DFT results

| Formula | Symmetry | Case | Functional | Remark | Cell volume per atom [A^3/atom] | observed |
|---|---|---|---|---|---|---|
| Mn2Rh3Ge | P6_3/mmc | - | HSE12s | not the ground state | 15.3 | - |
| LaAgSbF | P4/nmm | -3% strain applied along the [001] axis | DFT-PBEsol | - | 20.3 | - |
| Hf6HgBi2 | P-62m | - | SevenNet-l3i5 (machine-learned potential) | doubtful: it relaxed to a cell whose proportions differ from the given one's by over 8% | 22.8 | - |
| CuSnPAs | I2_12_12_1 | - | PET-OMat-S (machine-learned potential) | - | 23.1 | - |
| NaLaO2 (sodium lanthanum oxide) | I4_1/amd | - | DFT-PBEsol | - | 16.1 | - |
| Ba2Ag4CuGe3 | P-4m2 | ε_biax = +0.5% in the (001) plane | DFT-PBEsol | - | 22.0 | - |
| YFeO3 | R-3c | - | PET-OMat-S (machine-learned potential) | - | 11.7 | YFeO3 (Pnma): volume 11.19 Å³/atom (diffraction) |
| LaAuTiO4 | P4/nmm | pressure: 9 GPa | DFT-r2SCAN | - | 12.7 | - |
| AgZn2GaO4 | I-42m | pressure: 8 GPa | DFT-PBEsol | - | 11.9 | - |
| Ni4GaSn2Sb | I4/mmm | - | DFT-HSE06 | - | 16.9 | - |
| MgIn2HfO6 | R-3 | - | DFT-PBEsol | - | 12.4 | - |
| MgCu7S5Se3 | P3m1 | +0.5% biaxial strain in the (0001) plane | DFT-PBEsol | - | 18.6 | - |
| Sc3S4 | Cmmm | - | DFT-PBEsol | - | 19.2 | - |
| ordered Ba0.25Ca0.75O | Cmmm | pressure: 4.5 GPa | DFT (LDA) | - | 14.4 | - |
| NiCo2Ge2 | P4/mbm | at 5 GPa | DFT-r2SCAN | - | 11.6 | - |
| FePd8 | I4/mmm | without spin polarization | DFT-PBEsol | - | 14.1 | - |